Simulation summary

We ran PET-OMat-S (machine-learned potential) on HfVN2 [P-6, No. 174] and found that its frequency of the lowest Γ-point optical mode (negative values denote imaginary frequencies) is 126.2 cm^-1. We ran PBEsol on Sc2AlInN4 [Cm, No. 8] and found that its length of lattice vector a is 10.39 Å, its b lattice parameter is 3.131 Å, its c-axis lattice parameter is 5.396 Å, its crystallographic density D_x is 5.518 g/cm^3, its average nearest-neighbor distance is 2.153 Å and its β (conventional cell) is 99.47 degrees. When RuMnGa2 [P4/mmm, No. 123] (pressure: 6 GPa) is calculated with LDA, the DOS near E_F (about ±0.2 eV) is 0.748 states/eV per atom, the mean magnitude of the group velocity on the Fermi surface is 3.647 10⁵ m/s and the spin polarization P close to the Fermi level is -51.20 %. We ran PET-OMat-S (machine-learned potential) on ordered Cs0.5Rb0.5I4 [Pc, No. 7] and found that its enthalpy of formation is -0.8 eV/atom. We ran PBEsol on Sr2CaMoO6 [Fm-3m, No. 225] (pressure: 1.5 GPa) and found that its electron effective mass is 0.84 m_e. We ran LDA+SOC on α-Sn [Fd-3m] and found that its DOS near E_F (about ±0.2 eV) is 0.073 states/eV per atom. When Sc4CdPb [P-6m2] (+3% uniaxial strain along [1-100]) is calculated with PBEsol, the DOS near E_F (about ±0.2 eV) is 1.367 states/eV per atom, the strain energy is 4.053 meV/atom and the axial stress under uniaxial loading (tensile positive) is 1.941 GPa. When YP [Fm-3m, No. 225] is calculated with PBEsol, the DOS near E_F (about ±0.2 eV) is 0.116 states/eV per atom, the Hill-averaged shear modulus G_H is 61.76 GPa, the Hill Young's modulus E_H is 151.3 GPa, the second-order elastic constant C11 is 220.6 GPa, the second-order elastic constant C12 is 27.32 GPa and the second-order elastic constant C44 is 45.40 GPa. We ran PBE on ordered PdGe0.25Si0.75 [Pm, No. 6] and found that its volume is 15 Å3/atom. When Cd2SnCuO4 [Pmm2] is calculated with MACE-MPA-0 (machine-learned potential), the enthalpy of formation is -1.0 eV/atom. When ordered Cs0.5Na0.5Cl [R-3m, No. 166] ((0001)-plane biaxial strain: +3%, cell clamped out of plane) is calculated with PBE, the strain energy is 4.759 meV/atom and the average in-plane stress (σ_xx + σ_yy)/2 (tensile > 0) is 0.893 GPa. When MnS2 [Pnnm, No. 58] (uniaxial strain ∥ [100]: +1.5%) is calculated with AM05, the volume is 14 Å3/atom. In experiments on unstrained MnS2 (Pa-3), the volume is 18.76 Å³/atom (diffraction). When SbVS4 [P-6m2] is calculated with HSE06, the theoretical band-gap energy is 0.0 eV. When GdHgPb [P63/mmc, No. 194] is calculated with PBE, the crystallographic density D_x is 11.37 g/cm^3, the average nearest-neighbor distance is 3.165 Å, the length of lattice vector a is 5.207 Å, the c-axis lattice parameter is 7.031 Å and the average nearest-neighbor distance at the 3-coordinate Hg site is 3.006 Å. We ran TPSS on rocksalt EuS (uniaxial strain ∥ [111]: -1.6%) and found that its mean magnitude of the group velocity on the Fermi surface is 1.418 10⁵ m/s and its max. atomic spin moment m_s is 6.400 Bohr magnetons. When PtTe [R-3m, No. 166] is calculated with LDA, the DOS near E_F (about ±0.2 eV) is 0.492 states/eV per atom and the mean magnitude of the group velocity on the Fermi surface is 7.824 10⁵ m/s. When TaNb5Mo6Al4 [C2] is calculated with SevenNet-l3i5 (machine-learned potential), the volume is 17 Å3/atom. When rocksalt GeS [Fm-3m, No. 225] is calculated with AM05, the volume is 19 Å3/atom. In the lab, GeS (Pnma) shows a volume of 20.48 Å³/atom (diffraction). When Au2Ag3Pd3 [P4mm, No. 99] is calculated with EAM (force field), the second-order elastic constant C44 is 54.34 GPa. We ran LDA on L12 Pt3Ni [Pm-3m] and found that its theoretical band-gap energy is 0.0 eV. We ran PBE on FeCoB [Fmmm] and found that its DOS near E_F (about ±0.2 eV) is 0.759 states/eV per atom, its spin polarization P close to the Fermi level is -23.86 % and its max. atomic spin moment m_s is 1.962 Bohr magnetons. When ZrVTe8 [P422, No. 89] (uniaxial strain ∥ [110]: +1%) is calculated with PET-OMat-S (machine-learned potential), the strain energy is 0.534 meV/atom and the axial stress under uniaxial loading (tensile positive) is 0.543 GPa. When WMoGeSi3 [P4mm, No. 99] (+2.4% (001) biaxial strain) is calculated with LDA, the DOS near E_F (about ±0.4 eV) is 0.132 states/eV per atom, the strain energy is 23.12 meV/atom and the average in-plane stress (σ_xx + σ_yy)/2 (tensile > 0) is 10.97 GPa. When B3PAs2 [Imm2] is calculated with r2SCAN, the length of lattice vector a is 3.323 Å, the b lattice parameter is 9.968 Å, the c-axis lattice parameter is 4.701 Å, the crystallographic density D_x is 4.547 g/cm^3, the average nearest-neighbor distance is 1.996 Å and the shortest center-to-vertex distance in the As coordination polyhedron is 2.058 Å.